First-principles data

At the PET-OMAD-S (machine-learned potential) level, Hf4Ti2CN5 (space group P-3m1) shows an elastic constant C44 of 114.4 GPa, a Poisson's ratio (Hill average) of 0.255, a longitudinal speed of sound in a polycrystal of 6.207 km/s, a transverse speed of sound in a polycrystal of 3.560 km/s and an elastic Debye temperature of 531.8 K. At the PBE+D3(BJ) level, SnSe2 (space group P6_3mc) (fixed SnS2 cell) shows an elastic constant C44 of 21.64 GPa. According to PET-MAD-S 1.6 (machine-learned potential), AuInSn2 (space group P-3m1) has an elastic constant C44 of 13.60 GPa, a Poisson's ratio (Hill average) of 0.358, a longitudinal speed of sound in a polycrystal of 2.717 km/s, a transverse speed of sound in a polycrystal of 1.279 km/s and an elastic Debye temperature of 144.0 K. According to MACE-MPA-0 (machine-learned potential), Ag3PO3 (space group R3c) has an elastic constant C44 of 8.53 GPa, a Poisson's ratio (Hill average) of 0.404, a longitudinal speed of sound in a polycrystal of 3.680 km/s, a transverse speed of sound in a polycrystal of 1.476 km/s and an elastic Debye temperature of 206.3 K. At the SevenNet-l3i5 (machine-learned potential) level, NaCuAs (space group P63/mmc) shows an elastic constant C44 of 14.41 GPa, a Poisson's ratio (Hill average) of 0.318, a longitudinal speed of sound in a polycrystal of 3.901 km/s, a transverse speed of sound in a polycrystal of 2.014 km/s and an elastic Debye temperature of 244.4 K. Measurements on W (Im-3m) find a C44 of 161 GPa (bcc, single crystal, 298 K), a Poisson's ratio of 0.27 (polycrystal, 298 K, typical value, isotropic), a longitudinal speed of sound of 5410 m/s (polycrystal, drawn), a transverse speed of sound of 2.89 km/s (ultrasonic) and a Debye temperature of 383 K (compiled low-temperature limit). At the DFT (LDA) level, W shows an elastic constant C44 of 150.7 GPa, a Poisson's ratio (Hill average) of 0.296, a longitudinal speed of sound in a polycrystal of 5.300 km/s, a transverse speed of sound in a polycrystal of 2.852 km/s and an elastic Debye temperature of 380.5 K. At the PET-OMat-S (machine-learned potential) level, InAlB2N4 (space group P3m1) shows an elastic constant C44 of 70.78 GPa. At the PET-OMat-S (machine-learned potential) level, SrIn2Ag (space group P4/mmm) shows an elastic constant C44 of 22.62 GPa, a Poisson's ratio (Hill average) of 0.309, a longitudinal speed of sound in a polycrystal of 3.019 km/s, a transverse speed of sound in a polycrystal of 1.587 km/s and an elastic Debye temperature of 177.3 K.